Computed values

formula; space group; system; method; remark; result; lab value
ordered Sn₃.₅Si₂.₅C; R3m; -; DFT (r2SCAN); -; volume 23.9 Å3/atom; -
FePt6Ag; P4/mmm; -; MACE-MPA-0 (machine-learned potential); -; volume 15.4 Å3/atom; -
C₁₀H₂₄Cu₂N₄O₈; P1̄; pressure: 2 GPa; rVV10; not the ground state; net magnetic moment μ 0.00 Bohr magnetons per atom; -
BaO₃Pt; Cmcm; -; hybrid DFT (HSE06); -; computed electronic band gap 2.38 eV; -
Pb3TaTi2O9; P-3m1; on the lattice of Ba3TaTi2O9; MS-B86bl; -; density of states within about 0.4 eV of the Fermi energy 0.272 states/eV per atom; -
C₄MoZr₃; R3̄m; -; PET-MAD-S 1.6 (machine-learned potential); -; volume 12.3 Å3/atom; -
Ta₄W; I4/m; -; hybrid DFT (HSE06); -; heat of formation -0.06 eV/atom; -
C₁₀H₂₂MnN₄O₁₆P₄; P1̄; pressure: 7.5 GPa; r2SCAN+rVV10+SOC; -; net magnetic moment μ 0.09 Bohr magnetons per atom; -
CoLaMnP₂; F222; -; MACE-MPA-0 (machine-learned potential); -; volume 15.7 Å3/atom; -
ordered Al₂CS₀.₅Se₀.₅; I4̄; -; SOGGA; -; heat of formation -0.41 eV/atom; -
Ca₂CrNbO₆; C2/m; -; hybrid DFT (HSE06); -; computed electronic band gap 3.40 eV; -
CaOsPtSi2; I-4m2; -; hybrid DFT (HSE06); -; computed electronic band gap 0.00 eV; -
BePbSTe; I4̄m2; -; DFT (PBEsol); -; computed electronic band gap 0.52 eV; -
CoIn₂NiSn₂; R3m; +1.6% equibiaxial strain in (112̄0); DFT (r2SCAN); -; "density of states within about 0.2 eV of the Fermi energy 0.558 states/eV per atom; strain-induced change in total energy 4.705 meV per atom; mean in-plane stress σ∥ (positive = tensile) 2.452 GPa"; -
ordered Ta₀.₅Nb₀.₅W; Pmmm; -; DFT (r2SCAN); -; "density of states within about 0.2 eV of the Fermi energy 0.720 states/eV per atom; Fermi velocity averaged over the Fermi surface 6.574 10⁵ m/s"; -
Pb5S2Se2Te; R3m; -; PET-OMat-S (machine-learned potential); -; lowest ω_opt(Γ) (< 0 if imaginary) 13.65 cm⁻¹; -
OSr; P6₃/mmc; -; DFT (r2SCAN); -; "hole effective mass mh* harmonically averaged over directions 0.845 mₑ; median optical excitation energy 9.001 eV"; -
Ba₆CdIn₃Zn₂; Immm; -; hybrid DFT (HSE06); -; computed electronic band gap 0.00 eV; -
Ca3In2As4; C2/m; -; HISS+SOC; -; computed electronic band gap 1.05 eV; -
K3NaNb4O12; Im-3m; -; hybrid DFT (HSE06); -; volume 12.5 Å3/atom; -
CuGa₂Rh₄Zn; P4/mmm; -; hybrid DFT (HSE06); -; density of states within about 0.2 eV of the Fermi energy 0.273 states/eV per atom; -
CrLiO₂; C2/m; +1.5% equibiaxial strain in (001); DFT (PBEsol); -; "largest local magnetic moment (spin contribution) 2.643 μ_B; strain-induced change in total energy 3.498 meV per atom; mean in-plane stress σ∥ (positive = tensile) 4.781 GPa"; unstrained CrLiO2 (R-3m): ordered moment = 2.68 μB (for Cr, give or take 0.13)
Cu₄EuP₃; P4/mmm; -; SevenNet-0 (machine-learned potential); -; incompressibility 84 GPa; -
Ag₂IrMo₂Pt₃; Pmm2; uniaxially strained by -2% along [001]; DFT (PBEsol); -; computed electronic band gap 0.00 eV; -
AsCs₃CuRb₂Sb; R3m; -; revTPSS; doubtful: it includes the strain energy of another functional's geometry; heat of formation -0.32 eV/atom; -
GaHg₂NaS₄; I4̄2m; +0.75% equibiaxial strain in (001); DD-r2SCANH; -; computed min. direct gap 1.838 eV; -
Cu₂InTa; P4/mmm; -; PET-OMat-S (machine-learned potential); -; lowest ω_opt(Γ) (< 0 if imaginary) 85.98 cm⁻¹; -
BiOSe; I4/mmm; -; MACE-MPA-0 (machine-learned potential); -; heat of formation -0.89 eV/atom; -
IrRh₅TaW; Amm2; -; PET-OMat-S (machine-learned potential); -; lowest ω_opt(Γ) (< 0 if imaginary) 90.75 cm⁻¹; -
vacancy-ordered double perovskite Br₆Cs₂Sn; -; -; DFT (r2SCAN); -; εs 5.9; -
Ag₃I₆Rb; Cmmm; pressure: 1.5 GPa; DFT (r2SCAN); -; density of states within about 0.2 eV of the Fermi energy 0.393 states/eV per atom; -
ZnMgSe2; Cm; Cm order; PET-OMAD-S (machine-learned potential); -; "transverse wave speed cT in a polycrystalline solid 2.082 km/s; Debye temperature from elastic constants 240.7 K"; -